Calculated properties

YInSnMoS8 (space group I-4m2) by LDA → V/N 24.1 Å³/atom
CoPt2Ni (space group R-3m) by PBEsol → V/N 13.0 Å³/atom
In6GaP5As2 (space group I4mm), (001) biaxial strain, ε = +1.6% by r2SCAN → V/N 21.3 Å³/atom
GeBi2Te4 (space group I-4m2) by PBEsol → V/N 32.2 Å³/atom; vs experiment: GeBi2Te4 (R-3m): volume = 29.61 Å³/atom (diffraction)
In2GaAlP4 (space group Fmm2) by GFN1-xTB (tight binding) → V/N 23.8 Å³/atom
Zr5Al2C3 (space group R-3m) by SevenNet-l3i5 (machine-learned potential) → V/N 16.7 Å³/atom
BST50 (BaSrTi2O6) (space group Fm-3m), (001) biaxial strain, ε = +0.5% by r2SCAN → V/N 12.5 Å³/atom
SrPbHf2O6 (space group P4_2/mcm) by PBEsol → V/N 13.5 Å³/atom
NaCl-type cesium iodide, (001) biaxial strain, ε = -3% by PBE+D3(BJ) → V/N 54.4 Å³/atom; vs experiment: unstrained CsI (Pm-3m): volume = 47.62 Å³/atom (diffraction)
zinc-blende BP (space group F-43m), +2.4% biaxial strain in the (001) plane by WC → V/N 12.2 Å³/atom; vs experiment: unstrained BP (F-43m): volume = 11.68 Å³/atom (diffraction)
Mn3CoNi4 (space group Cmmm), (001) biaxial strain, ε = -1.6% by PBE → V/N 11.7 Å³/atom
spinel CdIn2Se4 (space group Fd-3m), +0.8% uniaxial strain along [111] by PET-OMat-S (machine-learned potential) → V/N 27.8 Å³/atom